Computed values

Calculations on Pb6SSeTe4 (Cm) (-3% isotropic strain within the (100) plane) with GGA-PBEsol yield a volume per atom of 30 Å3/atom.
With r²SCAN, we obtain for HfTiNi2Si2 (Amm2) (under biaxial strain of +3% in the (001) plane, other dimensions fixed) (remark: doubtful: the average over energy may be far from the value at the Fermi level itself, and can even change the other way) a density of states within about 0.2 eV of the Fermi energy of 0.532 states/eV per atom.
With SCAN, we obtain for Sr2BiTaO6 (Fm-3m) a volume per atom of 15 Å3/atom.
Calculations on Sc2TiNbGe2 (P-4m2) with HSE yield a density of states within about 0.2 eV of the Fermi energy of 0.433 states/eV per atom.
With SevenNet-l3i5 (machine-learned potential), we obtain for AlNbO4 (P21212) (-1% isotropic strain within the (100) plane) a volume per atom of 10 Å3/atom.
With vdW-DF2, we obtain for C14H9I (Pnma) (at 1.5 GPa) a volume per atom of 11 Å3/atom. As measured, C14H9I (Pnma) at ambient pressure has a volume of 11.48 Å³/atom (293 K, diffraction).
With PET-OMat-S (machine-learned potential), we obtain for Ti2Mo2N3 (I4/mmm) a bulk modulus K of 271 GPa.
Calculations on ordered SnS1.25Te0.75 (P3m1) with r²SCAN+D3(BJ) yield a volume per atom of 26 Å3/atom.
Calculations on Ag3Sn2Sb (P4/mmm) with vdW-DF2 yield a density of states within about 0.2 eV of the Fermi energy of 0.390 states/eV per atom.
Calculations on C10H7I2NO3S (P-1) with HSE06+D3 yield a calculated energy gap of 3.4 eV.
With r²SCAN, we obtain for BeZn3Te4 (P-4m2) an a-axis lattice constant of 4.234 Å, a unit-cell edge length c of 12.07 Å, a theoretical density of 5.490 g/cm³ and an avg. NN distance r_NN of 2.583 Å.
Calculations on Mg4ScAlO7 (P63/mmc) with SevenNet-0 (machine-learned potential) yield a bulk modulus K of 135 GPa.
With LAK, we obtain for Li2CuSbS4 (Pc) (+2% biaxial strain in the (001) plane) a calculated energy gap of 1.3 eV.
With BLYP, we obtain for HfIr5Al4 (P4/mmm) (+2.25% [001] uniaxial strain) a calculated energy gap of 0.0 eV.
Calculations on Ti2SnSi3C6 (P1) with GGA-PBEsol yield a density of states within about 0.4 eV of the Fermi energy of 0.264 states/eV per atom.
With HSE06+D3(BJ), we obtain for SiSe2 (P-3m1) a volume per atom of 20 Å3/atom. Measurements on SiSe2 (Ibam) find a volume of 28.25 Å³/atom (diffraction).
Calculations on FePdCu2 (I-4m2) (++− spin pattern) with GGA-PBEsol yield an avg. NN distance r_NN of 2.585 Å.
With r²SCAN, we obtain for Ni4In3Sn3 (P3m1) a volume per atom of 19 Å3/atom.
Calculations on UCu2As2 (P-3m1) with HSE yield a calculated energy gap of 0.0 eV.
Calculations on B6PAs3Sb2 (P3m1) with GAM yield a formation energy from the elements of 0.3 eV per atom.
Calculations on ZnPtF6 (P-31c) with GGA-PBEsol yield a bulk modulus K of 47 GPa.
With GGA-PBEsol, we obtain for Rh6CuNiAl4 (I4/mmm) (-2.4% isotropic strain within the (001) plane) a calculated energy gap of 0.0 eV.
With PET-OMat-S (machine-learned potential), we obtain for Sc4FeAl3 (P4/mmm) a bulk modulus K of 83 GPa.
Calculations on TiPtO4 (Imm2) with HSE06+D3(BJ) (remark: doubtful) yield a calculated energy gap of 1.5 eV.